First-principles data

Task: estimate the DFT-r2SCAN result for barium platinum oxide (Ba3PtO4) [I4/mmm, no. 139].
Answer: calculated width of the largest electronic gap close to E_F 2.144 eV and calculated HOMO-LUMO gap 2.144 eV

Q: What does PET-MAD-S 1.6 (machine-learned potential) give for HfTiGe2Se8 [I-4]?
A: The enthalpy of formation is -0.62 eV/atom.

Q: What does r2SCAN+D3(BJ) give for Hf-site Nb (site 2 of 4) in ordered HfS1.25Se0.75 [P3m1, no. 156] (1 in 12)?
A: The length of lattice vector a is 3.658 angstrom, the c-axis lattice parameter is 24.01 angstrom, the mean dopant-site bond length (CN = 6) is 2.570 angstrom and the lattice volume change on a per-atom basis is -0.966 %.

Task: estimate the DFT-r2SCAN result for a (110) slab of tantalum molybdenum nitride (Ta2MoN3) [Pmc2_1, no. 26] (8.2 Å film).
Answer: average nearest-neighbour interatomic distance 2.007 angstrom, separation of the film's two opposite outermost atomic planes 7.532 angstrom and minimum distance between any two atoms 1.924 angstrom

Task: estimate the DFT-r2SCAN result for the (001) surface of PtCuZn3 [C2/c] (8.7 Å film) (remark: doubtful).
Answer: N(E) within ~0.2 eV of E_F 0.341 states/eV per atom

Task: estimate the HISS result for AgCu2 [Cm].
Answer: N(E) within ~0.4 eV of E_F 0.223 states/eV per atom

Q: What does DFT-HSE06 give for the (110) surface of Cs2ThH2S4 [P-1] (9.8 Å film)?
A: The ionization potential is 5.25 eV.

Task: estimate the DFT-r2SCAN result for the (10-11) surface of Au6CuSn12 [R-3] (7.7 Å film).
Answer: surface energy γ 0.56 J/m^2

Task: estimate the SOGGA result for a neutral Ag-on-Au antisite (next to 6 Ag, 4 Au and 2 Ga) in Au5Ag6Ga [C2/m] (36-atom cell, from the pure elements) (remark: doubtful: it includes the strain energy of another functional's geometry).
Answer: formation enthalpy 0.04 eV

Q: What does rVV10 give for the neutral W self-interstitial in MoW2Se2Te4 [P-6m2, no. 187] (36-atom cell) (remark: doubtful: the moment doesn't fit the electron count, so bands are partly filled on this k-mesh)?
A: The calculated HOMO-LUMO gap is 0.000 eV.

Task: estimate the DFT-PBEsol result for Sc-site Mo in scandium carbide (Sc4C3) [I-43d, no. 220] (1 in 16).
Answer: reflectance at 589 nm 46.81 %, refractive index at a wavelength of 589 nm 3.907, extinction coefficient κ (λ = 589 nm) 2.302, refractive index at a wavelength of 193 nm 2.015 and extinction coefficient κ (λ = 193 nm) 2.037

Task: estimate the DFT-PBEsol result for ordered MgS0.5Te0.5 [I-42d, no. 122].
Answer: enthalpy of formation -1.10 eV/atom

Q: What does DFT-r2SCAN give for the (110) surface of NbNiCuAl [F-43m] (4.2 Å film)?
A: The workfunction is 4.49 eV.

Task: estimate the DFT-r2SCAN result for BiCu2SbS2F4 [Amm2, no. 38] (remark: doubtful: the cell and its end members may not have kept one structure).
Answer: E_mix (ref. CuBiSF2 and CuSbSF2, both Cmcm) 6.562 meV per atom

Q: What does r2SCAN+SOC give for Au-site Cu in Pd2AuZn intermetallic [P4/mmm, no. 123] (1 in 8)?
A: The substitutional energy is 0.19 eV.

Task: estimate the DFT-r2SCAN result for a (100) slab of ruthenium tin selenide (RuSnSe) [P2_1/c, no. 14] (11.8 Å film) (remark: doubtful: the gap is so narrow that the bands may be crossed or inverted).
Answer: calculated bandgap 0.11 eV

Task: estimate the PBEsol+DMFT result for thallium manganese aluminum fluoride (TlMnAlF6) [P312, no. 149].
Answer: maximum PM-phase persistent d-shell moment 4.920 μ_B and max. instantaneous d moment 4.928 μ_B

Q: What does DFT (LDA) give for ordered MoSi0.5Ge1.5 [Cm, no. 8] (remark: doubtful: it includes the strain energy of another functional's geometry)?
A: The enthalpy of formation is -0.23 eV/atom.

Q: What does HSEsol+SOC give for S-site Te (site 2 of 3) in Cu3AsS4 [Pmn2_1, no. 31] (1 in 16)?
A: The calculated HOMO-LUMO gap is 1.006 eV.

Task: estimate the HSE12 result for the neutral Cu vacancy (site 4 of 4) in Cu8In3Sn intermetallic [Cm, no. 8] (36-atom cell).
Answer: N(E) within ~0.4 eV of E_F 0.171 states/eV per atom

Task: estimate the HISS result for the (110) surface of Rh4PtAl5 [P4/mmm] (8.3 Å film) (remark: doubtful: it includes the strain energy of another functional's geometry).
Answer: surface energy γ 1.97 J/m^2

Task: estimate the DFT-r2SCAN result for the (110) surface of SrScCuTe3 [Cmcm] (12.1 Å film).
Answer: E_vac − E_CBM 3.67 eV

Q: What does HISS give for a Rh2O3(II)-type gallium(III) oxide(100) slab (14.7 Å film)?
A: The E_vac − E_CBM is 3.03 eV.
Measurements on Ga2O3 (C2/m) find an electron affinity of 4 eV (single crystal, (100) face, photoemission spectroscopy).

Task: estimate the r2SCAN+SOC result for the (11-20) surface of RhPt2Ga2 [P-3m1] (8.2 Å film).
Answer: calculated bandgap 0.00 eV

Q: What does HISS give for LaIr2Ga2 [I4/mmm]?
A: The N(E) within ~0.4 eV of E_F is 0.343 states/eV per atom.

Task: estimate the DFT-PBEsol result for a (100) slab of rubidium cadmium tin telluride (Rb2CdSnTe4) [I-42m, no. 121] (13.1 Å film).
Answer: surface energy γ 0.19 J/m^2

Task: estimate the HISS result for a 2D sheet of Bi2PoSe2 [R3m, no. 160] (2 layers).
Answer: calculated minimum direct band gap 0.642 eV and hole conductivity effective mass (directional harmonic mean) 0.685 m₀

Q: What does r2SCAN+SOC give for the neutral Te vacancy (next to 3 Ba, 2 Ca and 1 Y) in barium calcium yttrium telluride (Ba2CaYTe4) [P2/m, no. 10] (32-atom cell, from the pure elements) (remark: doubtful: it includes the strain energy of another functional's geometry)?
A: The formation enthalpy is 4.60 eV.

Q: What does DFT-PBEsol give for the (10-10) surface of Mg4Au3In [R-3m] (6.8 Å film) (remark: doubtful: the cells may differ in a second way, such as a distortion that only some of them made, so their differences needn't come from the stated change)?
A: The surface energy γ is 0.92 J/m^2.

Q: What does DFT (LDA) give for Sn3Ge3Se4Te2 [Cm, no. 8]?
A: The B_0 is 44 GPa.

Task: estimate the DFT-PBEsol result for InGa3N2As2 [R3m].
Answer: atomic volume 17.7 Å3/atom

Task: estimate the DFT-PBEsol result for CoLaBN [P4/nmm, no. 129].
Answer: N(E) within ~0.4 eV of E_F 0.360 states/eV per atom